DFT results

- PdPt5Si3 (Amm2, orthorhombic): PET-OMat-S (machine-learned potential) atomic volume 14.8 A^3/atom
- SiO2 (C2221), at 4 GPa: LDA atomic volume 12.5 A^3/atom [expt.: SiO2 (C2221) at ambient pressure: volume 15.08 Å³/atom (diffraction)]
- Ca2SF2 (I4/mmm, tetragonal): PET-MAD-S 1.6+D3(BJ) (machine-learned potential) atomic volume 16.4 A^3/atom
- Al3P2As (I-4m2, tetragonal), (001) biaxial strain, ε = +1%: PET-OMAD-S+D3(BJ) (machine-learned potential) atomic volume 20.9 A^3/atom
- MoCrTa4Ti4 (P-1, triclinic), (001) biaxial strain, ε = -3.6%: r²SCAN+SOC atomic volume 16.0 A^3/atom
- SrGeNb2O8 (C2/m, monoclinic): mBEEF atomic volume 15.4 A^3/atom
- In4BP5 (R3m, rhombohedral): PET-OMAD-S (machine-learned potential) atomic volume 22.6 A^3/atom
- ordered Sn0.25Ge0.75Se0.25Te0.75 (Pm, monoclinic): r²SCAN+rVV10+SOC atomic volume 28.3 A^3/atom
- MoVZr (P3m1, trigonal): optPBE-vdW atomic volume 17.2 A^3/atom
- WZnRa2O6 (Fm-3m, cubic): LDA atomic volume 13.3 A^3/atom
- Ga4In3SbAs6 (Cm, monoclinic): GFN1-xTB (tight binding) atomic volume 25.1 A^3/atom
- ZnPt2CaSr (Imm2, orthorhombic): MS-PBEl atomic volume 22.5 A^3/atom